Formula; Space group; observed; Functional; Remark; Result
tetragonal Ba2CuSi2O7; P-421m, #113; -; r2SCAN; -; "unsigned quadrupole coupling constant (QCC) of Cu 88.8 MHz; highest nuclear quadrupole resonance frequency of copper 44.4 MHz; Si-site Vzz 3.32 ×10²¹ V/m²; quadrupole asymmetry parameter for silicon 0.56"
orthorhombic KV(HPO3)2; Cmc21, #36; -; r2SCAN+U; -; "average net Bader charge per K atom 0.90 e; average net Bader charge per V atom 2.08 e; average net Bader charge per H atom -0.58 e; average net Bader charge per P atom 3.68 e; average net Bader charge per O atom -1.53 e"
orthorhombic Sr2CaSe3; Immm, #71; -; r2SCAN+rVV10; -; "Ca–Se nearest-neighbor distance 3.00 angstrom; Sr–Se nearest-neighbor distance 3.07 angstrom"
Zr2CoCuGe2; P3m1; -; r2SCAN; -; "Co-site Vzz 1.13 ×10²¹ V/m²; quadrupole asymmetry parameter for cobalt 0.00; unsigned quadrupole coupling constant (QCC) of Co 11.5 MHz; highest nuclear quadrupole resonance frequency of cobalt 2.46 MHz; Cu-site Vzz 1.70 ×10²¹ V/m²; quadrupole asymmetry parameter for copper 0.00"
orthorhombic ZnScGaO4; Imma, #74; -; r2SCAN; -; cell volume per atom 11.1 A^3/atom
tetragonal ZrTiAg4; P4/mmm, #123; -; r2SCAN; -; "imaginary dielectric function ε2 (interband only) at 3 eV 11; imaginary dielectric function ε2 (interband only) at 5 eV 9.6"
monoclinic Y2Pt2Ge; C2/c, #15; -; r2SCAN; -; DOS at the Fermi level 0.53 per eV per atom
orthorhombic Ca3LaSe4; Cmmm, #65; -; r2SCAN+rVV10; -; "mean Bader atomic volume of calcium 14.0 Å3; mean Bader atomic volume of lanthanum 22.8 Å3; mean Bader atomic volume of selenium 36.5 Å3"
tetragonal Sr2MgGa; P4/mmm, #123; -; r2SCAN; -; formation energy per atom -0.23 eV per atom
tetragonal RbBr2F11; I4/mcm, #140; -; r2SCAN; -; "mh (∥ ab) 26 mₑ; hole effective mass along c 24 mₑ"
monoclinic GdCrBr6; C2, #5; -; r2SCAN+U+rVV10; -; "Gd 5d orbital occupancy per atom 1.7; Gd 4f orbital occupancy per atom 7.1; mean energy of the filled gadolinium 4f states measured from the valence band edge -3.81 eV; Cr 3d orbital occupancy per atom 4.5; mean energy of the filled chromium 3d states measured from the valence band edge -2.09 eV; Br 4p orbital occupancy per atom 5.3"
Zn5In; P4/mmm; -; r2SCAN; elastically unstable; "elastic constant C11 85.2 GPa; elastic constant C12 79.9 GPa; elastic constant C13 52.2 GPa; elastic constant C33 104 GPa; elastic constant C44 -10.2 GPa; elastic constant C66 50.2 GPa"
Tl2PuO2F4; C2/m; -; r2SCAN+U; -; "absolute value of the spin moment μS at the Pu site (SOC included) 1.54 μB; total spin moment M_spin with spin–orbit coupling (SOC) 1.87 μB per formula unit"
ZrTi2Co2; Cmc21; -; r2SCAN; -; cell volume per atom 15.6 A^3/atom
Ca4Bi2O; I4/mmm; -; r2SCAN+rVV10; -; compression modulus 51 GPa
monoclinic NdNiB5O10; P21/c, #14; volume = 9.06 Å³/atom (diffraction); r2SCAN+U; -; cell volume per atom 9.1 A^3/atom
monoclinic TlCrS2; P21/m, #11; TlCrS2 (R3m): volume = 19.80 Å³/atom (diffraction); r2SCAN; -; cell volume per atom 21.5 A^3/atom
rhombohedral NdCo12B6; R-3m, #166; -; r2SCAN; -; compression modulus 214 GPa
rhombohedral HgMnTe2; R3m, #160; -; r2SCAN+rVV10; -; "average net Bader charge per Hg atom 0.02 e; average net Bader charge per Mn atom 0.86 e; average net Bader charge per Te atom -0.44 e"
orthorhombic LiSiON; Pca21, #29; -; r2SCAN + SOC; -; "valence-band spin splitting Δv 0.00 meV; CB spin splitting 0.00 meV"
cubic Ba4Bi3MgO12; Im-3m, #229; -; r2SCAN; -; "unsigned quadrupole coupling constant (QCC) of Bi 294 MHz; highest nuclear quadrupole resonance frequency of bismuth 49.0 MHz; Mg-site Vzz 0.00 ×10²¹ V/m²"
orthorhombic Ca2SnSe4; Cmmm, #65; -; r2SCAN+rVV10; -; formation energy per atom -1.47 eV per atom
orthorhombic ScAg2Au; Pmmn, #59; -; r2SCAN; -; "Sc 3d orbital occupancy per atom 1.9; barycentre of the filled part of the Sc 3d band referenced to the Fermi energy -2.37 eV; Ag 4d orbital occupancy per atom 9.8; barycentre of the filled part of the Ag 4d band referenced to the Fermi energy -5.04 eV; Au 5d orbital occupancy per atom 9.6; barycentre of the filled part of the Au 5d band referenced to the Fermi energy -4.96 eV"
rhombohedral Rb2CeZn3F12; R-3m, #166; -; r2SCAN shifted to the HSE06 gap; -; "calculated absorption edge offset above Eg 0.96 eV; direct absorption onset at α = 10 μm⁻¹ 3.55 eV; direct contribution to the absorption coefficient at 589 nm 0.00 per μm; ideal solar cell efficiency for a 0.5 μm thick absorber with direct absorption only 3.2 %"